{"formula": "RbLiH₂Br₂Cl₂", "sg": "#5", "case": "+2.4% [010] uniaxial strain", "xc": "TASK", "theoretical bandgap energy [eV]": 7.5}
{"formula": "Ga₂S₂Te", "sg": "#109", "case": "-0.5% [100] uniaxial strain", "xc": "TASK", "theoretical direct band gap [eV]": 3.235}
{"formula": "MgCu3S2Se2", "sg": "R3m", "xc": "MACE-MPA-0 (machine-learned potential)", "remark": "without LO-TO splitting", "ω_max(Γ) [cm^-1]": 329}
{"formula": "CuNiSbS3", "sg": "P212121", "case": "+0.5% biaxial strain in the (001) plane", "xc": "r2SCAN", "harmonic mean of the directional hole effective masses [m₀]": 0.907, "total energy per atom referenced to zero strain [meV per atom]": 0.199, "mean in-plane normal stress in the tension-positive convention [GPa]": 0.462}
{"formula": "Ba₂IrO₄", "sg": "#139", "xc": "PBEsol", "B0 [GPa]": 131}
{"formula": "KLuFeCl6", "sg": "P312", "xc": "r2SCAN", "remark": "doubtful", "effective mass of electrons [m₀]": 7.01}
{"formula": "In₂TeSe", "case": "2D sheet", "xc": "HSEsol", "remark": "doubtful", "ionization energy [eV]": 6.1}
{"formula": "InGa₇Se₇S", "sg": "#156", "case": "(0001)-plane biaxial strain: +3%", "xc": "r2SCAN+D3(BJ)", "theoretical bandgap energy [eV]": 0.7}
{"formula": "Ti₂Ir₂In", "sg": "#127", "xc": "WC", "theoretical bandgap energy [eV]": 0.0}
{"formula": "C6H11NO2", "sg": "Pna21", "xc": "HSE06+D3", "volume [Å³ per atom]": 8}
{"formula": "C₅H₄N₂O₃S₂", "sg": "#2", "case": "(001)-plane biaxial strain: -2.4%", "xc": "rVV10", "volume [Å³ per atom]": 11, "experimental value": "unstrained C5H4N2O3S2 (P-1): volume 11.38 Å³/atom (293 K, diffraction)"}
{"formula": "OsTlBr₆", "sg": "#166", "xc": "LDA", "largest local spin magnetic moment μ_spin [μ_B]": 1.385}
{"formula": "Rh10HfGe5", "sg": "Pm", "xc": "PBEsol", "enthalpy of formation [eV atom⁻¹]": -0.6}
{"formula": "TiPt₂Al", "sg": "#123", "xc": "r2SCAN", "B0 [GPa]": 207}
{"formula": "PtSSe", "sg": "#160", "case": "R3m ordering, 12% unlike pairs", "xc": "GFN1-xTB (tight binding)", "theoretical bandgap energy [eV]": 0.3}
{"formula": "CaPdNi", "sg": "Imma", "xc": "HSE06", "remark": "doubtful: it includes the strain energy of another functional's geometry", "enthalpy of formation [eV atom⁻¹]": -0.4}
{"formula": "KRb₃Li₄Te₄", "sg": "#107", "case": "(001)-plane biaxial strain: -1%", "xc": "PBEsol", "volume [Å³ per atom]": 30}
{"formula": "fcc argon", "xc": "rVV10", "median optical transition energy [eV]": 14.53}
{"formula": "Ti₃C₂Si", "sg": "#194", "case": "(10-10)-plane biaxial strain: +1%", "xc": "HSE06", "theoretical bandgap energy [eV]": 0.0, "experimental value": "unstrained Ti3C2Si (P63/mmc): band gap 0 eV (a metal, no gap)"}
{"formula": "Pt3ZrO", "sg": "Pm-3m", "case": "on the lattice of Ti3ZrO", "xc": "PBEsol", "B0 [GPa]": 249}
{"formula": "SnSiO₄", "sg": "#150", "xc": "PBEsol", "volume [Å³ per atom]": 19}
{"formula": "A15 trichromium silicide", "case": "+3% biaxial (001) strain at constant perpendicular cell length", "xc": "r2SCAN", "electronic DOS in a window of about ±0.2 eV centered on the Fermi energy [states/eV per atom]": 0.701, "mean in-plane normal stress in the tension-positive convention [GPa]": 17.05}
{"formula": "SnMoS₄", "sg": "#8", "xc": "PBEsol+DMFT", "largest local d moment surviving at long times in the paramagnet [μ_B]": 0.208, "highest instantaneous on-site magnetic moment of the d electrons [μ_B]": 1.772, "quasiparticle mass enhancement factor m*/mb": 1.139}
{"formula": "chalcopyrite CuBS₂", "xc": "r2SCAN", "volume [Å³ per atom]": 14}